Calculated properties

crystal & space group & case & theory & theoretical band gap [eV] & lab value \\
\hline
Na2PtO2 & Immm & +2.4% biaxial strain in the (001) plane & PBE & 1.21 & - \\
BaCdBiF & P4/nmm, no. 129 & +2% [001] uniaxial strain & PBE0@PBE & 1.51 & - \\
In$_5$NAs$_4$ & R3m, no. 160 & - & LAK & 0.00 & - \\
Ir$_2$Cu & I4/mcm, no. 140 & - & r²SCAN & 0.00 & - \\
SiC & P-6m2 & +3.6% biaxial strain in the (0001) plane & GFN1-xTB (tight binding) & 1.84 & unstrained SiC (phase not stated): band gap = 3.26 eV \\
Ga$_4$Te$_2$SeS & P3m1, no. 156 & - & HSE06@PBE & 0.49 & - \\
BC8 C & - & - & mBJ & 3.24 & C (phase not stated): band gap = 5.5 eV (indirect) \\
Ga4Se3S & P3m1 & - & HSE06@PBE & 1.67 & - \\
InGa$_3$Al$_2$As$_6$ & P3m1, no. 156 & +1% (11$\bar{2}$0) biaxial strain & r²SCAN & 0.62 & - \\
Sn3S2Se4 & C2/m & - & GW (G₀W₀@PBE) & 1.12 & - \\
La$_2$FeAlO$_6$ & R$\bar{3}$, no. 148 & - & r2SCAN+rVV10 & 0.00 & - \\
HfZr3O8 & Pm-3m & - & AM05 & 3.36 & - \\
ScInGa$_2$O$_6$ & R3, no. 146 & +1.5% (0001) biaxial strain & PBEsol & 2.57 & - \\
HfZrTi2O8 & Cmm2 & - & PBE0 & 4.52 & - \\
VAsBr & - & two-dimensional crystal, at the lattice parameters of TaAsBr & PBE & 0.00 & - \\
In$_2$PAs & R3m, no. 160 & - & HSE06 & 0.55 & - \\
Ga$_8$P$_5$As$_2$Sb & R3m, no. 160 & at the lattice parameters of In$_8$P$_5$As$_2$Sb & r²SCAN & 0.00 & - \\
Ga$_3$AlO$_6$ & R3, no. 146 & +1.5% [0001] uniaxial strain & HSE06@PBE & 4.99 & Al0.5Ga1.5O3 (alloy, monoclinic beta, C2/m): band gap = 5.15 eV (film, XPS energy loss onset) \\
A-type Y$_2$O$_3$ & - & - & GW (G₀W₀@PBE) & 5.80 & Y2O3 (bixbyite, Ia-3): band gap = 5.5 eV \\
Sr2ZrSnO6 & I4/m & - & PBE0@PBE & 6.44 & - \\
L10 PdZn & P4/mmm, no. 123 & - & r²SCAN & 0.00 & - \\
La$_3$FeAl$_2$O$_9$ & P4/mmm, no. 123 & at 8 GPa & LDA & 0.00 & - \\
Al$_2$SeS & P$\bar{6}$m2, no. 187 & at 2 GPa & LDA & 0.88 & - \\
Mo$_2$Ir & Fm$\bar{3}$m, no. 225 & at 3 GPa & PBEsol & 0.00 & - \\
TiO2 & Pnma & +2% biaxial strain in the (010) plane & LDA & 2.85 & TiO2 (TiO2(B)): band gap = 3.0 eV (n-type) \\
BaAl$_2$ZrO$_6$ & P4/mmm, no. 123 & at 5 GPa & HSE06@PBE & 3.62 & - \\
ZrCuSiAs & P4/nmm, no. 129 & -2% (001) biaxial strain & PBEsol & 0.00 & - \\
AlTaS$_4$ & Cmmm, no. 65 & -1% [100] uniaxial strain & PBEsol & 0.00 & - \\
Zn2SeTe & P3m1 & +1% biaxial strain in the (0001) plane & HSE06@PBE & 1.37 & unstrained ZnSe0.5Te0.5 (alloy, F-43m): band gap = 2.12 eV \\
GeSiO$_4$ & C2, no. 5 & at 6 GPa & LDA & 4.68 & - \\
Ni4GeSi3 & Pm & +2.4% biaxial strain in the (001) plane & LDA & 0.00 & - \\
SbNbSe$_2$Te$_2$ & P$\bar{6}$m2, no. 187 & - & PW91 & 0.00 & - \\